| Compound | Symmetry | Theory | Static relative permittivity | measured |
|---|---|---|---|---|
| SrBC3N3 | R-3c | DFT (r2SCAN) | 11.9 | - |
| Pb2CaF6 | P-62m | DFT (r2SCAN) | 62.5 | - |
| PtGeSe | P2_13 | DFT (r2SCAN) | 25.8 | - |
| HfPbO3 | R3m | DFT (r2SCAN) | 44.0 | HfPbO3 (Pbam): static permittivity = 120 (powder, dielectric measurement at room temperature) |
| Na2TeO3 | Cm | DFT (r2SCAN) | 7.9 | - |
| YOF | P-3m1 | r2SCAN+D4 | 10.5 | - |
| Rb3TeO4F | P-43m | DFT (r2SCAN) | 6.2 | - |
| delafossite CuTaN2 | R-3m | DFT (r2SCAN) | 137.6 | - |
| Pb2KBr5 | I4/mcm | r2SCAN+rVV10 | 28.6 | - |
| MgLi6Br6Cl2 | Cm | DFT (r2SCAN) | 4.7 | - |
| AgSb2Se3Cl | C2/m | r2SCAN+rVV10 | 42.4 | - |
| TiZnAg2S4 | I-4 | r2SCAN+rVV10 | 11.1 | - |
| Ge3SeS2 | Cmc2_1 | DFT (r2SCAN) | 14.0 | - |
| ZnPbS2 | Pnma | DFT (r2SCAN) | 14.4 | - |
| AgBiTi2O6 | R3 | hybrid DFT (HSE06) | 130.2 | - |
| ZrO4C | Amm2 | r2SCAN+rVV10 | 18.3 | - |